Calculated properties

| Formula | Space group | System | Theory | Remark | Computed band gap [eV] | experimental value |
|---|---|---|---|---|---|---|
| ordered Ta0.5Nb0.5As | Cm | - | r2SCANh | - | 0.00 | - |
| intermetallic AuGa(001) slab | Pnma | 12.9 Å film | GGA-PBEsol | - | 0.00 | bulk AuGa (B31, Pnma): band gap = 0 eV (a metal, no gap) |
| A-type yttrium oxide | - | - | HSE06@PBE | - | 5.90 | Y2O3 (Ia-3): band gap = 5.6 eV (approximate value) |
| L10 NiCu | P4/mmm | (110) surface, 14.0 Å film | PW91 | - | 0.00 | - |
| B4P3N | P-43m | - | PBE0 | - | 2.09 | - |
| Zr4CN3(010) slab | C2/m | 6.4 Å film | GGA-PBE | - | 0.00 | - |
| w-boron nitride(11-20) slab | - | 3.8 Å film | GLLB-SC | - | 4.51 | bulk BN (hexagonal (α-BN), P63/mmc): band gap = 6.0 eV (approximate) |
| intermetallic Co2PtNi2(11-20) slab | R3m | 3.9 Å film | GGA-PBEsol | - | 0.00 | - |
| gold | Fm-3m | - | r2SCAN+D4 | - | 0.00 | band gap = 0 eV (a metal, no gap) |
| nickel(001) slab | Fm-3m | 10.6 Å film | GGA-PBE | - | 0.00 | bulk Ni (Fm-3m): band gap = 0 eV (a metal, no gap) |
| wurtzite aluminum nitride | P6_3mc | - | SCAN | - | 4.68 | band gap = 6.2 eV (2H, 300 K) |
| CoAu3Cu2Sn6 | P-3m1 | (10-10) surface, 10.8 Å film | vdW-DF-cx | - | 0.00 | - |
| zinc-blende TiC | F-43m | (110) surface, 5.0 Å film | r²SCAN | doubtful: so small a gap may close between the k-points | 0.02 | - |
| Ca2NI(11-20) slab | R-3m | 5.6 Å film | HSE06@PBE | - | 1.53 | - |
| L10 MnGa(101) slab | - | 10.9 Å film | GGA-PBE | - | 0.00 | - |
| CaMg2Sb2 | - | (0001) film, about 8 Å thick | HSE06@PBE | - | 2.26 | - |
| LiSbSe2(010) slab | Cm | 11.2 Å film | HSE06@PBE | - | 0.45 | - |
| intermetallic Ti3Pd5(110) slab | P4/mmm | 4.7 Å film | r²SCAN | - | 0.00 | - |
| BaCa3Bi4S8F4 | - | sheet | r²SCAN | - | 0.92 | - |
| titanium disilicide(010) slab | Immm | 5.1 Å film | r²SCAN | - | 0.00 | bulk TiSi2 (face-centred orthorhombic, Fddd): band gap = 0 eV (a metal, no gap) |
| ordered CdS0.5Se0.5(11-20) slab | R3m | 8.6 Å film | HSE | - | 2.42 | - |
| ordered Cd0.5Zn0.5S(10-10) slab | P6_3mc | 3.5 Å film | PW91 | - | 2.13 | - |
| SnGe4C | P3m1 | (11-20) surface, 5.9 Å film | GGA-PBE | - | 0.00 | - |
| intermetallic PtSn | - | thin film exposing the (10-10) face, about 7 Å thick, with Pb for the outermost Sn | LDA | - | 0.00 | - |
| ordered SnS1.5Se0.5 | Pm | free-standing 2D crystal, 1 layer | LDA (VWN) | - | 0.92 | - |
| CaGe2 | P-3m1 | (11-20) surface, 14.2 Å film | GGA-PBE | - | 0.00 | - |
| zinc-blende gallium antimonide | F-43m | - | r²SCAN | - | 0.49 | band gap = 0.7 eV (sphalerite) |
| A15 Mo3Al | Pm-3n | - | GGA-PBE | - | 0.00 | band gap = 0 eV (A15, a metal, no gap) |
| Ni2MgSn | Fm-3m | (110) surface, 10.8 Å film | GGA-PBE | - | 0.00 | - |
| hafnium platinum silicide HfPtSi | F-43m | (110) surface, 10.8 Å film | HSE06@PBE | doubtful: the step to a band edge, which was taken from another method's bands, may not hold here | 0.37 | - |
| MgZnBiSbN4 | I-4m2 | - | PBE+D3(BJ) | - | 0.00 | - |
| Ge2BiSbSe5 | Cm | - | GGA-PBE | - | 0.38 | - |